DFT (r2SCAN) run on La₂O₅Zr [#62] (remark: without LO-TO splitting) finished: ω_max(Γ) = 599 cm^-1
r2SCANh run on O₄Y₂Zn [#227] finished: formation energy from the elements = -3.06 eV/atom
DFT (r2SCAN) run on olivine Fe₂Se₄Si finished: compression modulus = 59 GPa
DFT (r2SCAN) run on (001) GeN₄Sr₄ surface [#14] finished: ionization potential = 1.92 eV
DFT (r2SCAN) run on (101) Al₄NiZn surface [#141], spin-unpolarized finished: surface energy = 1.53 J m-2
DFT (r2SCAN) run on AlTaZn [#63] finished: net spin moment = 0.00 μ_B/atom
DFT-PBEsol run on O₄PbZr [#13] finished: net spin moment = 0.00 μ_B/atom
r2SCAN+rVV10 run on B3 zinc(II) oxide (remark: without LO-TO splitting) finished: ω_max(Γ) = 398 cm^-1 [experiment: ZnO (P63mc): highest zone-centre phonon 552 cm⁻¹ (the silent B1 mode, at 10 K, by inelastic neutron scattering, on a single crystal)]